Computed values

compound, symmetry, method, result, measured
NaDyS2, #166, r²SCAN, electron density of states mass 1.4 m_e; effective density of conduction states at 300 K 4.1e+19 per cm³; distance to the next conduction band 2.78 eV; hole mass 1.0 m_e; hole density of states mass 2.0 m_e; effective density of valence states at 300 K 7.3e+19 per cm³, -
CrCl3, C2/m, r2SCAN+U+rVV10, hole mass (at 4° from a) 3.0 m_e; hole mass (along b) 3.6 m_e; hole mass (at 4° from the normal to the ab plane) 5.6 m_e, -
LaAuGa2Al, #44, r²SCAN, "electrons per atom (filled shells, Ga 4s) 1.1; band centre from the Fermi level (filled shells, Ga 4s) -6.70 eV; electrons per atom (filled shells, Ga 4p) 2.2; band centre from the Fermi level (filled shells, Ga 4p) -3.22 eV; electrons per atom (filled shells, Al 3p) 2.1; band centre from the Fermi level (filled shells, Al 3p) -3.48 eV", -
CsRbEu2Bi2, P4mm, r2SCAN+rVV10, nearest neighbours (Eu–Bi) 3.32 Å; nearest neighbours (Rb–Bi) 3.80 Å; nearest neighbours (Cs–Bi) 3.82 Å, -
CaLaCuSi3, #69, r²SCAN, interband ε2 (3 eV) 14; interband ε2 (5 eV) 8.8, -
La2InGa2, #12, r²SCAN, formation energy -0.69 eV per atom, -
MgZnSn2As4, #82, r2SCAN+rVV10 shifted to the HSE06 gap, refractive index at long wavelengths 3.31; electronic permittivity 11.0; refractive index at 589 nm 4.06; birefringence at long wavelengths 0.005; birefringence at 589 nm 0.036; onset of direct absorption at 1 per μm 1.05 eV, -
Li3Cu3Ta2S8, #23, r²SCAN, "electrons per atom (filled shells, Cu 3d) 9.7; band centre from the valence band top (filled shells, Cu 3d) -1.92 eV; electrons per atom (filled shells, Ta 5d) 3.7; electrons per atom (filled shells, S 3p) 4.8; band centre from the valence band top (filled shells, S 3p) -2.88 eV", -
Na3PaZr2Se6, P-1, r²SCAN, calculated band gap 0.00 eV, -
Ca2Zn3InAl4, #115, r²SCAN, formation energy -0.30 eV per atom, -
Ti4VN5, C2/m, r²SCAN, nearest neighbours (Ti–N) 2.08 Å; nearest neighbours (V–N) 2.11 Å, -
Ba2AuZnSn2, #187, r²SCAN, unscreened plasma energy of free electrons 3.02 eV; least unscreened plasma energy over polarisations 0.43 eV; lowest plasmon 10.06 eV; plasmonic quality −ε1/ε2 at 633 nm 0.18; sunlight absorbed by an opaque piece 53 %; daylight through a 10 nm film 42 %, -
Ni2RhZn6, P-3m1, r²SCAN, mean Bader basin volume (Ni) 12.8 Å³; mean Bader basin volume (Rh) 16.6 Å³; mean Bader basin volume (Zn) 12.1 Å³, -
Rb2LiFeF6, Fm-3m, r2SCAN+U shifted to the HSE06 gap, onset of direct absorption at 10 per μm 6.19 eV; direct absorption at 589 nm 0.00 per μm; efficiency of an ideal solar cell 0.5 μm thick by direct absorption 0.0 %, -
Rh5Zn2SnB2, #127, r²SCAN, mean Bader charge (Rh) -0.44 e; mean Bader charge (Zn) 0.67 e; mean Bader charge (Sn) 0.65 e; mean Bader charge (B) 0.09 e, -
TlRu(SO4)2, #148, r2SCAN shifted to the HSE06 gap, refractive index at long wavelengths 1.85; electronic permittivity 3.41; refractive index at 589 nm 1.89; birefringence at long wavelengths 0.021; birefringence at 589 nm 0.034; onset of direct absorption at 1 per μm 2.74 eV, -
TlPu(CO3)2, C2/c, r2SCAN+U, energy above hull 0.0 meV/atom; density 6.53 g/cm³, -
La3Ni3Sn, #176, r²SCAN, interband ε2 (0.5 eV) 37; interband ε2 (0.75 eV) 34; interband ε2 (1 eV) 35; interband ε2 (1.25 eV) 29; interband ε2 (1.5 eV) 28; interband ε2 (2 eV) 26, -
ZnSc2GeO6, R3, HSE, calculated band gap 5.28 eV, -
Ba2InSbTe5, #36, r2SCAN+rVV10, distance to the next valence band 0.47 eV, -
hexagonal ZnS, -, r²SCAN, r2SCAN gap without the coupling 2.78 eV, band gap = 3.87 eV
Ca2Pd2Si, #15, r²SCAN, volume 20.8 Å³ per atom, -
LaMgGa, Pnma, r²SCAN, "electrons per atom (filled shells, La 5d) 2.6; band centre from the Fermi level (filled shells, La 5d) -1.71 eV; electrons per atom (filled shells, La 4f) 0.1; band centre from the Fermi level (filled shells, La 4f) -0.92 eV; electrons per atom (filled shells, Ga 4s) 1.3; band centre from the Fermi level (filled shells, Ga 4s) -5.75 eV", -
Ta2V3Mn, #166, r²SCAN, plasma frequency 3.89 eV; rms Fermi velocity 4.59 ×10⁵ m/s; resistivity times mean free path 15.7 ×10⁻¹⁶ Ω m²; lowest plasma frequency 3.70 eV; highest plasma frequency 4.26 eV; resistivity times mean free path along best axis 12.8 ×10⁻¹⁶ Ω m², -